First-principles data

## Th2CsP3 [P-3m1, #164]
r2SCAN+rVV10 results
volume: 30.6 Å³/atom

## AcLaNa2O2N2H2 [C2/m, #12]
PBE0 results
volume: 15.0 Å³/atom

## Zr2S [P63/mmc]
r2SCAN+rVV10 results
volume: 20.3 Å³/atom

## Hg2CdBe3Te6 [Fdd2]
r2SCAN+rVV10 results
volume: 27.7 Å³/atom

## LaKO2 [P6_3/mmc, #194]
r2SCAN meta-GGA results
volume: 18.6 Å³/atom
lab value: LaKO2 (R-3m): volume = 18.49 Å³/atom (diffraction)

## LiRh2Si2 [P4/mbm]
r2SCAN meta-GGA results
volume: 13.4 Å³/atom

## LiNaS [Pnma, #62]
r2SCAN meta-GGA results
volume: 17.0 Å³/atom

## RuScBa3SbO4 [P4/nmm, #129]
r2SCAN+rVV10 results
volume: 19.5 Å³/atom

## scandium tellurate [P321, #150]
r2SCAN meta-GGA results
volume: 11.8 Å³/atom

## Zn7Hg7CuGdSe8S8 [Cm, #8]
r2SCANh results
volume: 24.4 Å³/atom

## Mg2Be3(PO4)3(OH)·6H2O [P6_3, #173]
r2SCAN meta-GGA results
volume: 8.6 Å³/atom

## Nd28C2O41 [P-1, #2]
r2SCAN meta-GGA results
volume: 15.6 Å³/atom

## W5TaNa2N8 [P3m1, #156]
r2SCAN meta-GGA results
volume: 10.5 Å³/atom

## Ta3Ag2S6 [P6_3/mmc, #194]
r2SCAN meta-GGA results
volume: 19.3 Å³/atom

## YCuS2 [Pnma]
r2SCAN+rVV10 results
volume: 20.5 Å³/atom
lab value: volume = 21.06 Å³/atom (diffraction)

## Ba5P3 [R-3m], no spin
r2SCAN+rVV10 results
volume: 45.8 Å³/atom

## V2TiO7 [C2, #5]
r2SCAN meta-GGA results
volume: 13.3 Å³/atom

## ZnGa2GeAsP3 [P212121]
r2SCAN meta-GGA results
volume: 20.7 Å³/atom

## Ta4Se9 [R3m, #160]
r2SCAN+rVV10 results
volume: 26.1 Å³/atom

## ordered MgSe0.8125S0.1875 [P6_3/mmc, #194]
r2SCAN meta-GGA results
volume: 20.0 Å³/atom

## TaHf4N4 [I4/m, #87]
r2SCAN meta-GGA results
volume: 12.5 Å³/atom

## cobalt monophosphide [Pbca, #61]
r2SCAN meta-GGA results
volume: 11.9 Å³/atom
lab value: CoP (Pnma): volume = 11.66 Å³/atom (diffraction)

## W2TeSe3 [R3m]
r2SCAN+rVV10 results
volume: 22.1 Å³/atom

## Bi8Ge3O18 [P1, #1]
r2SCAN meta-GGA results
volume: 16.0 Å³/atom